| formula | symmetry | system | experiment | functional | remark | result |
|---|---|---|---|---|---|---|
| InSe (indium selenide) | Pnnm | on the lattice of InS | unstrained InSe (phase not stated): band gap = 1.25 eV | AM05 | doubtful: it relaxed to a cell whose proportions differ from the given one's by over 8% | calculated band gap 0.16 eV |
| MgCdZn$_{2}$O$_{4}$ (magnesium cadmium zinc oxide) | Pm | +3.6% uniaxial strain along [010], other dimensions held | - | HSE06@PBE | - | calculated band gap 2.27 eV |
| Ag-Al compound AgAl | R$\bar{3}$m | -2% uniaxial strain along [1-100] | - | EAM (force field) | - | average volume per atom 16.6 Å³ per atom |
| HfTiS2Se2 | - | sheet | - | PBEsol | - | work function Φ 5.38 eV |
| WMoS4 | - | sheet, +0.5% biaxial strain in its plane | - | LDA | - | electron affinity (EA) 4.25 eV |
| rock-salt YSe | Fm-3m | at 4 GPa | YSe (Fm-3m) at ambient pressure: volume = 23.19 Å³/atom (diffraction) | PET-OMAD-S (machine-learned potential) | - | average volume per atom 21.9 Å³ per atom |
| TaWMoP3 | P-6m2 | P-6m2 order with 0% unlike pairs | - | RPBE | doubtful: it includes the strain energy of another functional's geometry | ΔE$_{f}$ -0.61 eV per atom |
| MnBi$_{2}$Te$_{4}$ (manganese bismuth telluride) | - | 2D slab | - | PBEsol | - | cell length a 4.258 Å; mean nearest-neighbour (NN) spacing 2.957 Å; thickness between the outermost atoms 10.77 Å; d$_{min}$(Te–first shell) 2.877 Å; longest Te bond length in the first coordination shell 3.016 Å |
| HgPbSe2 | P3m1 | - | - | WC | - | hole conductivity effective mass (directional harmonic mean) 0.511 m_e |
| Sb$_{2}$SeTe$_{2}$ | - | 2D slab, +0.75% uniaxial strain along a shortest lattice vector | - | r2SCAN+D3(BJ) | - | calculated band gap 0.92 eV |
| Cr$_{2}$As (chromium arsenide) | P4/nmm | +2% biaxial strain in the (001) plane, other dimensions held | - | LDA | - | mean nearest-neighbour (NN) spacing 2.440 Å; d$_{min}$(Cr–first shell) 2.412 Å; longest Cr bond length in the first coordination shell 2.678 Å |
| In$_{3}$SbP$_{2}$ | I$\bar{4}$m2 | - | - | PBE | - | average volume per atom 29.6 Å³ per atom |
| CaH$_{12}$O$_{6}$Br$_{2}$ | P321 | +0.5% uniaxial strain along [0001] | - | PBEsol | doubtful | hole conductivity effective mass (directional harmonic mean) 1.300 m_e |
| Na3SbS4 | I-43m | - | - | r2SCAN | - | electron effective mass 0.86 m_e |
| TaNBr | P3m1 | at 4.5 GPa | - | PBE+D3(BJ) | - | cell length a 3.223 Å; unit-cell edge length c 21.43 Å; ρ$_{calc}$ 9.469 g/cm^3; mean nearest-neighbour (NN) spacing 2.258 Å; d$_{min}$(N–first shell) 1.724 Å; longest N bond length in the first coordination shell 2.060 Å |
| YAl$_{2}$Cu$_{3}$O$_{6}$ (yttrium aluminum copper oxide) | C2/m | - | - | PBE+U | doubtful | hole conductivity effective mass (directional harmonic mean) 2.118 m_e |
| orthorhombic IrSi | - | - | volume = 13.99 Å³/atom (diffraction) | PBEsol | - | average volume per atom 14.0 Å³ per atom |
| GeO$_{2}$ | Pna2$_{1}$ | - | GeO2 (phase not stated): density = 4.228 g/cm³ (298 K) | PBE | - | ρ$_{calc}$ 3.556 g/cm^3; cell length a 5.235 Å; unit-cell edge length c 5.140 Å |
| ScCu$_{2}$InO$_{4}$ (scandium copper indium oxide) | C2/m | - | - | MACE-MPA-0 (machine-learned potential) | without LO-TO splitting | highest phonon wavenumber at q = 0 (without LO–TO splitting) 635 cm⁻¹ |
| Ge$_{2}$SSe | - | 2D slab, +2% biaxial strain in its plane | - | PBEsol | - | electron affinity (EA) 3.51 eV |
| Bi$_{2}$RuTiO$_{6}$ (bismuth ruthenium titanium oxide) | R3 | - | - | LDA | doubtful: the gap is so narrow that the bands may be inverted | electron effective mass 0.26 m_e |
| HgInO$_{2}$ (mercury indium oxide) | P4mm | on the lattice of AuInO2 | - | PBE+D3 | - | D(E) averaged from about 0.2 eV below to about 0.2 eV above E$_{F}$ 0.352 states/eV per atom |
| Hf$_{3}$TiN$_{4}$ (hafnium titanium nitride) | Pm$\bar{3}$m | - | - | PBE | - | average volume per atom 11.2 Å³ per atom |
| Hf$_{3}$Ti$_{3}$CN$_{5}$ | P2/m | - | - | PET-MAD-S 1.6 (machine-learned potential) | - | bulk modulus K 237 GPa |
| cubic K$_{2}$TeBr$_{6}$ | - | - | - | PBE0@PBE | - | calculated minimum direct band gap 3.526 eV |
| CdZn4Se5 | R3m | -1.5% biaxial strain in the (0001) plane, other dimensions held | - | PBEsol | - | electron effective mass 0.09 m_e |
| rock-salt LuTe | Fm-3m | - | - | PBE | - | c$_{44}$ 1.07 GPa; Poisson's ratio from the Hill-averaged bulk and shear moduli 0.384 |
| GeSiO$_{4}$ | Cmmm | -0.8% biaxial strain in the (001) plane | - | rigid-ion Morse (force field) | - | average volume per atom 8.8 Å³ per atom |
| HfSe$_{2}$ (hafnium selenide) | Pa$\bar{3}$ | - | - | PBE | doubtful: it includes the strain energy of another functional's geometry | ΔE vs. 1T structure 311.1 meV/atom |
| Pb3Mg2S4Se | R3m | - | - | PBE | - | hole conductivity effective mass (directional harmonic mean) 0.265 m_e |
| TiTaSiGe | Pmmn | +2.4% biaxial strain in the (100) plane, other dimensions held | - | r2SCAN | - | D(E) averaged from about 0.2 eV below to about 0.2 eV above E$_{F}$ 0.424 states/eV per atom; strain energy per atom 17.78 meV/atom; direction-averaged in-plane stress σ$_{ip}$ (positive for tension) 7.308 GPa |
| YSc$_{3}$AlN$_{5}$ (yttrium scandium aluminum nitride) | Imm2 | +2.4% biaxial strain in the (010) plane, other dimensions held | - | PBEsol | - | strain energy per atom 19.00 meV/atom; direction-averaged in-plane stress σ$_{ip}$ (positive for tension) 10.72 GPa |